Calculated properties

Crystal	Space group	Case	Theory	Remark	Result	observed
TaFe2Pt	I-4m2	(100) surface, 3.7 Å film	HSE06	-	magnetic moment per atom 1.17 μ_B/atom	-
Ga₂Al₅As₂Sb₅	R3m	neutral antisite aluminum on the antimony sublattice (AlSb) (site 2 of 5), 42-atom supercell, elemental reference states	GGA-PBEsol	doubtful: it relaxed to a cell whose proportions differ from the given one's by over 8%	formation energy 2.38 eV	-
Ag₂PbMnCl₆	R3̄	-	HSE06	-	calculated widest band gap in the vicinity of the Fermi level 4.109 eV; calculated occupied-unoccupied gap 4.109 eV; maximum atom-resolved spin moment 4.620 Bohr magnetons	-
Pd₆Zn₂B (111) surface	Fm3̄m	13.7-Å-thick slab	HSE06	-	electronic DOS in a window of about ±0.2 eV centered on the Fermi energy 0.143 states/eV per atom	-
Mg₆ZrO₈	Fm3̄m	sulfur-for-oxygen substitution (SO) (5-fold site), 1-in-32 replacement	HSE06	-	a-axis lattice constant 8.638 Å; average distance from the dopant site to its 5 nearest neighbors 2.427 Å; ΔV_atom/V_atom 2.285 %	-
monoclinic wolframite-type copper tungstate (010) surface	P2/c	11.0-Å-thick slab	GGA-PBEsol	not the ground state; doubtful: two programs disagree under PBEsol	magnetic moment per atom 0.16 μ_B/atom	-
Hf2RhNiCu2Al2	P-4m2	Ru substituting for Rh, 1 in 4	HSE06	-	electronic DOS in a window of about ±0.4 eV centered on the Fermi energy 0.416 states/eV per atom	-
TaVPt₆	P4/mmm	neutral antisite platinum on the tantalum sublattice (Pt_Ta), 32-site supercell	GGA-PBEsol	-	electronic DOS in a window of about ±0.4 eV centered on the Fermi energy 0.824 states/eV per atom; near-E_F spin polarization 47.63 %; total magnetic moment per cell 4.39 Bohr magnetons; maximum atom-resolved spin moment 1.585 Bohr magnetons	-
W6IrCo	Pm-3	-	PBEsol+DMFT	-	largest persistent d-electron local moment in the paramagnet 0.479 Bohr magnetons; largest instantaneous d-electron local moment 1.575 Bohr magnetons	-
MnAl2O4 spinel	Fd-3m	-	HSE06	not the ground state	Hill-averaged shear modulus G_H 85.86 GPa; polycrystalline Young's modulus (Hill) 225.6 GPa; single-crystal elastic constant C11 272.5 GPa; single-crystal elastic constant C44 118.7 GPa; maximum atom-resolved spin moment 4.519 Bohr magnetons; transverse wave speed c_T in a polycrystalline solid 4.541 km/s	shear modulus = 88.7 GPa (single crystal, Brillouin scattering), C11 = 271.3 GPa (single crystal, Brillouin scattering), C44 = 124.9 GPa (single crystal, Brillouin scattering), ordered moment = 3.91 μB (cubic, for Mn, 4.2 K)
LaRhPF	P4/nmm	(101) surface, 10.7 Å film	r²SCAN	-	electronic DOS in a window of about ±0.2 eV centered on the Fermi energy 0.296 states/eV per atom	-
Sc₇CBr₁₂	R3	sulfur-for-bromine substitution (SBr) (site 3 of 4), 1-in-24 replacement	PET-OMat-S (machine-learned potential)	-	substitution energy 0.34 eV	-
rhombohedral LaGaO3	R-3c	W substituting for Ga, 1 in 8	r²SCAN	-	calculated widest band gap in the vicinity of the Fermi level 2.821 eV; calculated occupied-unoccupied gap 1.402 eV	undoped LaGaO3 (orthorhombic perovskite, Pnma): band gap = 4.4 eV
La₈GeSe₇	I4/mmm	neutral interstitial hydrogen (Hᵢ), 32-site supercell	r2SCAN+SOC	-	electronic DOS in a window of about ±0.4 eV centered on the Fermi energy 0.504 states/eV per atom	-
ZrPdGe	P2₁/m	-	GGA-PBEsol	without LO-TO splitting	maximum zone-center phonon frequency (no LO-TO splitting) 256 1/cm	-
TiMoCu	P4/nmm	tantalum-for-titanium substitution (TaTi), 1-in-8 replacement	HSE06	-	substitution energy 0.41 eV	-